{"compound": "ordered LiTa0.5Nb0.5O3", "space_group": "R-3", "system": "ε_biax = +3.6% in the (0001) plane", "method": "GW (G0W0@PBE)", "calculated band gap [eV]": 3.85}
{"compound": "4H-silicon carbide", "system": "ε_biax = +1.5% in the (0001) plane", "experiment": "unstrained SiC (51-layer polytype, R3m): volume = 10.34 Å³/atom (diffraction)", "method": "GFN1-xTB (tight binding)", "average volume per atom [Å³ per atom]": 11.6}
{"compound": "WSiC2", "space_group": "P63mc", "system": "ε_biax = -1% in the (0001) plane", "method": "PBEsol", "average volume per atom [Å³ per atom]": 11.4}
{"compound": "tetragonal perovskite CsAgF3", "system": "ε_biax = +4.5% in the (001) plane", "experiment": "unstrained CsAgF3 (I4/mcm): volume = 17.94 Å³/atom (diffraction)", "method": "MACE-MPA-0 (machine-learned potential)", "average volume per atom [Å³ per atom]": 19.8}
{"compound": "LiZn", "space_group": "R-3m", "system": "at 6 gigapascals", "method": "AM05", "D(E) averaged from about 0.2 eV below to about 0.2 eV above E_F [states/eV per atom]": 0.303, "Fermi velocity averaged over the Fermi surface [10⁵ m/s]": 9.940}
{"compound": "InAl2P2As", "space_group": "P3m1", "system": "+1.12% shear strain between [1-100] and [11-20]", "method": "PBE", "directional harmonic mean hole mass ⟨1/m_h*⟩⁻¹ [m_0]": 0.221, "E_strain [meV atom⁻¹]": 0.378, "σ_shear [GPa]": 0.460}
{"compound": "AgGaO2 (silver gallium oxide)", "space_group": "P4/mmm", "method": "r²SCAN", "remark": "doubtful: it includes the strain energy of another functional's geometry", "E_form [eV/atom]": -0.84}
{"compound": "MnPtNi2", "space_group": "Pmm2", "system": "ε_biax = -1% in the (001) plane", "method": "PBEsol", "unit-cell edge length a [Å]": 2.673, "b [Å]": 4.127, "c [Å]": 4.407, "crystal density [g/cm3]": 12.55, "average distance from each atom to its closest neighbor [Å]": 2.527, "shortest Mn–neighbor distance in the first coordination shell [Å]": 2.515}
{"compound": "ordered In0.5Al1.5BN3", "space_group": "P3m1", "method": "HSE06", "calculated direct gap E_g,dir [eV]": 2.036}
{"compound": "ZrTaMn", "space_group": "Imma", "method": "PBEsol", "remark": "doubtful: it includes the strain energy of another functional's geometry", "E_form [eV/atom]": -0.14}
{"compound": "TiSiO4 (titanium orthosilicate)", "space_group": "P2", "method": "PBEsol", "average electron effective mass [m_0]": 1.72}
{"compound": "ordered AlSe0.5S0.5", "system": "two-dimensional (2D) nanosheet, +3% in-plane biaxial strain", "method": "HSE06", "calculated direct gap E_g,dir [eV]": 2.810}
{"compound": "WC-type tantalum carbide", "system": "at 3 gigapascals", "experiment": "TaC (Fm-3m) at ambient pressure: volume = 11.04 Å³/atom (diffraction)", "method": "SevenNet-0 (machine-learned potential)", "average volume per atom [Å³ per atom]": 11.5}
{"compound": "ZnPtF6", "space_group": "R-3", "experiment": "volume = 12.37 Å³/atom (diffraction)", "method": "PBEsol", "average volume per atom [Å³ per atom]": 12.3}
{"compound": "InAlN2", "space_group": "P3m1", "method": "PBE", "single-crystal elastic constant C33 [GPa]": 317.6, "single-crystal elastic constant C44 [GPa]": 62.36, "Poisson's ratio (Hill)": 0.286, "Vickers hardness (empirical model) [GPa]": 11.39, "polycrystalline longitudinal sound velocity [km s⁻¹]": 6.876, "polycrystalline shear wave velocity [km s⁻¹]": 3.766}
{"compound": "Pb3HfNb2O9", "space_group": "Cmmm", "system": "in the Pb3HfTi2O9 lattice", "method": "PBEsol", "average distance from each atom to its closest neighbor [Å]": 2.144, "average distance from the Nb site to its 6 nearest neighbors [Å]": 1.984}
{"compound": "MgNi3O4", "space_group": "R-3m", "system": "ε_biax = +2.4% in the (11-20) plane", "method": "PBEsol", "net spin moment [μ_B/atom]": 0.00}
{"compound": "fluorite-type germanium dioxide", "experiment": "GeO2 (phase not stated): formation enthalpy = -551 kJ/mol (298 K)", "method": "r²SCAN", "E_form [eV/atom]": -1.10}
{"compound": "alpha-zirconium", "space_group": "P63/mmc", "method": "SevenNet-0 (machine-learned potential)", "remark": "without LO-TO splitting", "ω_max(Γ) [cm-1]": 100}
{"compound": "GeSi2N4", "space_group": "R3m", "method": "rev-vdW-DF2", "average volume per atom [Å³ per atom]": 9.0}
{"compound": "zinc-blende GaAs", "space_group": "F-43m", "experiment": "band gap = 1.43 eV (sphalerite, at Γ)", "method": "HSE06", "calculated band gap [eV]": 1.40}
{"compound": "Sn3ZnSeTe3", "space_group": "R3m", "method": "PET-MAD-S 1.6 (machine-learned potential)", "remark": "without LO-TO splitting", "ω_max(Γ) [cm-1]": 212}
{"compound": "Hf3BC2", "space_group": "I4/mmm", "system": "at 16 gigapascals", "method": "PBE", "D(E) averaged from about 0.2 eV below to about 0.2 eV above E_F [states/eV per atom]": 0.257}
{"compound": "K2WO4 (potassium tungstate)", "space_group": "Fd-3m", "method": "HSE06@PBE", "calculated band gap [eV]": 6.36}